Computed values

PET-OMat-S (machine-learned potential) gives GaSb-I (+2% biaxial strain in the (001) plane) a volume of 30.7 Å³/atom.

DFT-LDA predicts that ScGaN2 (P3m1) has a volume of 12.5 Å³/atom.

r2SCAN meta-GGA predicts that MgLaRh4 (F-43m) has a phonon-limited resistivity at 300 K of 50.9 μΩ cm.

DFT (PBEsol) predicts that CsAuZnSe$_2$ (Cmme) has a transverse speed of sound in a polycrystal of 1.215 km/s and an elastic Debye temperature of 133.3 K.

HSE06 hybrid DFT predicts that Sc$_4$Se$_3$STe$_2$ (C2) (+1% biaxial strain in the (010) plane) has a computed band gap of 1.55 eV.

DFT (PBEsol) gives MoRu2Ni (P-6m2) a volume of 13.2 Å³/atom.

HSE06 hybrid DFT predicts that Hg5Cu (P4/mmm) (remark: without LO-TO splitting) has a highest zone-center phonon frequency of 118 cm-1.

Experimentally, NiAl (Pm-3m) has a volume of 11.96 Å³/atom (diffraction). SevenNet-0 (machine-learned potential) gives B2 NiAl (Pm-3m) a volume of 12.0 Å³/atom.

PET-OMat-S (machine-learned potential) predicts that CdCN$_2$ (R-3m) has a lowest optical phonon at the zone centre (negative if imaginary) of 177.5 cm⁻¹.

r2SCAN+D3(BJ) gives C$_2$H$_3$AgClN (P2$_1$/m) (at 1.5 GPa) a lowest optical phonon at the zone centre (negative if imaginary) of 29.48 cm⁻¹.

PET-MAD-S 1.6 (machine-learned potential) gives Fr$_2$SnCl$_4$ (I4/mmm) (remark: without LO-TO splitting) a highest zone-center phonon frequency of 180 cm-1.

MACE-MPA-0 (machine-learned potential) gives BaCaIn2AsP (C2/m) a shear modulus (Hill average) of 15.99 GPa, a Young's modulus (Hill average) of 41.21 GPa, a Poisson's ratio (Hill average) of 0.288, a longitudinal speed of sound in a polycrystal of 3.331 km/s, a transverse speed of sound in a polycrystal of 1.817 km/s and an elastic Debye temperature of 195.7 K.

DFT-LDA gives Au$_6$Sb$_3$Te$_2$Se (Cm) a density of states within about 0.4 eV of the Fermi level of 0.414 states/eV per atom.

PET-OMAD-S (machine-learned potential) predicts that Ta$_4$GeC$_2$P (P-6m2) has an elastic constant C44 of 179.0 GPa, a Poisson's ratio (Hill average) of 0.270, a longitudinal speed of sound in a polycrystal of 5.359 km/s, a transverse speed of sound in a polycrystal of 3.010 km/s and an elastic Debye temperature of 417.7 K.

SevenNet-l3i5 (machine-learned potential) predicts that Pd$_6$Pt$_2$Ag (Immm) has a shear modulus (Hill average) of 48.83 GPa, a Young's modulus (Hill average) of 134.0 GPa, a highest zone-centre vibration of the computed cell of 173.1 cm⁻¹, an energy of mixing from Pt8Ag and Pd8Ag in the I4/mmm structure of -21.49 meV/atom, a Poisson's ratio (Hill average) of 0.372 and a longitudinal speed of sound in a polycrystal of 4.243 km/s.

EAM (force field) predicts that Ag$_5$Cu$_3$ (P4/mmm) (+1.5% uniaxial strain along [110]) (remark: without LO-TO splitting) has a highest zone-center phonon frequency of 236 cm-1.